DFT results

GGA-PBEsol gives the (001) surface of FeB-type TiSi (Pnma) (9.9 Å film) an average nearest-neighbor distance of 2.448 Å, a distance between the top and bottom atomic planes of the slab of 9.115 Å and a shortest interatomic distance of 2.366 Å.
GGA-PBEsol predicts that a (001) film of Hf2Au (about 12 Å thick, with Zr for the outermost Hf) has an average nearest-neighbor distance of 2.913 Å, a geometric thickness (center to center of the outermost atoms) of 9.417 Å and a nearest-neighbour separation between a substitutional atom and the host film of 2.955 Å.
GGA-PBEsol gives a (10-10) slab of FeSe (P6_3/mmc) (9.7 Å thin film) a WF of 4.96 eV. Experimentally, FeSe (P4/nmm) has a work function of 5.05 eV (on the (001) face, by laser photoemission, on a cleaved crystal).
GGA-PBEsol predicts that ordered PdGe0.5Si0.5 (Pmn2_1) has an average DOS within approximately ±0.2 eV of the Fermi level of 0.266 states/eV per atom.
r²SCAN predicts that Fe7Co4Ni3 (P4/mmm) has an average DOS within approximately ±0.4 eV of the Fermi level of 0.786 states/eV per atom, a spin polarization ratio near the Fermi energy of -66.61 % and a highest spin magnetic moment among all atomic sites of 3.047 μ_B.
rev-vdW-DF2 predicts that a neutral Te interstitial in GeSb2Te4 (R3m) (28-atom cell) has a maximum host-atom displacement Δr_max of 1.096 Å.
SCAN predicts that BaSrZrPbO6 (P4_2/mmc) (remark: doubtful: it includes the strain energy of another functional's geometry) has a heat of formation of -2.77 eV per atom.
GGA-PBEsol predicts that a (100) slab of TiMoGeSi3 (C2) (8.3 Å thin film) has a γ_surf of 1.97 J/m2.
PBE+D3(BJ) gives a 2D form of TiMoSe4 (Pmma) (4-layer stack) an average nearest-neighbor distance of 2.530 Å, a geometric thickness (center to center of the outermost atoms) of 22.12 Å and an average interlayer spacing of 6.257 Å.
optB88-vdW predicts that a 2D form of BiSbSeTe2 (R3m) (3-layer stack) (remark: doubtful: the gap is so narrow that the bands may be crossed or inverted) has a calculated smallest valence-to-conduction band gap at the same k-point of 0.151 eV.
DFT-LDA predicts that a sheet of BiSb5Se3Te6 (Cm) (2 layers) has an E_vac − E_CBM of 4.48 eV.
GGA-PBEsol predicts that a (100)-oriented film of HfWNi4 (~8 Å slab cut parallel to {001} of the tetragonal parent structure, with Co occupying the outermost Ni sites) has an average DOS within approximately ±0.2 eV of the Fermi level of 0.885 states/eV per atom, a spin polarization ratio near the Fermi energy of 4.51 % and a highest spin magnetic moment among all atomic sites of 0.659 μ_B.
GGA-PBEsol gives Ag3Li3Ga2 (P-6m2) a length of lattice vector a of 5.663 Å and a lattice parameter c of 4.460 Å.
HSE predicts that neutral V_Zn in ordered Mg0.5Zn0.5O (R-3m) (biaxially strained by -1.6% in the (0001) plane ({111} in cubic notation), cell of 28 atoms) has a calculated widest DOS gap near the Fermi level E_F of 4.146 eV, a calculated E_LUMO − E_HOMO of 0.000 eV and a highest spin magnetic moment among all atomic sites of 0.192 μ_B. When Mg0.5Zn0.5O (alloy) is measured, the band gap is 4.5 eV (film, metastable solid solution).
r²SCAN predicts that ordered Cd0.5Zn0.5Se0.5Te0.5 (R3m) has a length of lattice vector a of 4.333 Å, a lattice parameter c of 21.18 Å, a D_calc of 5.560 g/cm^3, an average nearest-neighbor distance of 2.553 Å and a shortest interatomic distance of 2.451 Å.
GLLB-SC gives ordered Mg0.25Cd0.25Zn0.5Te (Cm) a calculated smallest valence-to-conduction band gap at the same k-point of 2.208 eV.
PBE0 predicts that ordered W0.5Mo0.5Te0.5S0.5Se (Pm) has a calculated band gap of 1.89 eV.
GGA-PBEsol gives YInSc8Ga2N12 (C2/m) (remark: doubtful: the cell and its end members may not have kept one structure) a formation energy referenced to the Cmmm phases of YSc4GaN6 and InSc4GaN6 of -7.872 meV per atom.
PET-OMAD-S+D3(BJ) (machine-learned potential) gives AlIn3P2As2 (Fmm2) a formation energy referenced to the P-4m2 phases of In2PAs and Al2PAs of 1.342 meV per atom.
revPBE predicts that Ti3InO6 (R3) has a net magnetization of 0.30 μB per atom.
GGA-PBE predicts that B20 CoSi (remark: doubtful: it includes the strain energy of another functional's geometry) has a heat of formation of -0.58 eV per atom. Experiment gives it a formation enthalpy of -24 kcal/mol (FeSi type).
SCAN predicts that a (110)-oriented film of GaP (around 8 Å in thickness) has a calculated smallest valence-to-conduction band gap at the same k-point of 2.117 eV.
HSE03 predicts that InAl5N6 (Cm) has a calculated widest DOS gap near the Fermi level E_F of 3.703 eV and a calculated E_LUMO − E_HOMO of 3.703 eV.
GGA-PBE gives PdSbSe (P213) an average DOS within approximately ±0.4 eV of the Fermi level of 0.393 states/eV per atom.
HSE predicts that neutral V_O (6-fold site) in Rb3CuO2 (P2_1/c) (cell size N_atoms = 24) has a calculated widest DOS gap near the Fermi level E_F of 1.828 eV and a calculated E_LUMO − E_HOMO of 1.828 eV.
GGA-PBE predicts that a (010) slab of ordered Na0.5Li0.5AlO2 (C2/m) (7.1 Å thin film) has an ionization potential (IP) of 5.34 eV.
GGA-PBEsol predicts that the (11-20) surface of TaSiC2 (R3m) (4.8 Å film) has an average nearest-neighbor distance of 1.886 Å, a distance between the top and bottom atomic planes of the slab of 3.364 Å and a shortest interatomic distance of 1.811 Å.
SCAN predicts that RuNiPtAl3 (C2/m) (remark: doubtful: it includes the strain energy of another functional's geometry) has a formation energy referenced to the Cmmm phases of RuNi2Al3 and RuPt2Al3 of -5.574 meV per atom.
optB88-vdW predicts that HfTaSe4 (P2/m) has a calculated band gap of 0.00 eV.
DFT-LDA predicts that a (10-10) slab of CdS (P6_3/mmc) (13.2 Å thin film) has a γ_surf of 0.69 J/m2.
MACE-MPA-0+D3(BJ) (machine-learned potential) predicts that CdInAlO4 (R3m) (remark: without LO-TO splitting) has an ω_max(Γ) of 653 cm^-1.
PBE0@PBE predicts that a neutral Sn-on-Ge antisite (site 2 of 2) in SnGe2SiO8 (Cmm2) (24-atom cell) has a calculated widest DOS gap near the Fermi level E_F of 4.669 eV and a calculated E_LUMO − E_HOMO of 4.669 eV.